Computed values

Formula; Symmetry; Theory; Calculated band gap [eV]; experimental value
Li2BaGeSe4; I-42m; HSE06; 2.3; band gap = 2.4 eV (powder)
Ca2CSb; I4/mmm; HSE06; 1.1; -
OsSbSe; P2_1/c; HSE06; 1.8; -
Rb2NaInF6; Fm-3m; HSE06; 7.9; -
CsCuSe; Cmcm; DD-r2SCANH with spin-orbit coupling; 3.4; -
BiFeO4; Cmmm; HSE06; 1.2; -
Cs2NaGaAs2; Ibam; HSE06; 1.8; -
AgSb2Se3Cl; P2_1/m; HSE06 with spin-orbit coupling; 0.8; -
TlBiS2; P63/mmc; HSE06; 1.0; TlBiS2 (R-3m): band gap = 0.4 eV
ThMn2Ga3; P6/mmm; r2SCAN; 0.0; -
barium tellurite (BaTeO3); R3c; r2SCAN; 3.7; BaTeO3 (P21/m): band gap = 3.7 eV (powder, diffuse reflectance)
RhPdSi; F-43m; PBEsol; 0.0; -
SrCa2Cl6; P-31m; HSE06; 7.0; -
RbBe2Sb2; I4/mmm; r2SCAN+rVV10; 0.0; -
MnRh3P; P4/nmm; r2SCAN; 0.0; -
zinc-blende aluminium nitride; -; HSE06; 4.5; band gap = 5.34 eV (zinc blende, indirect)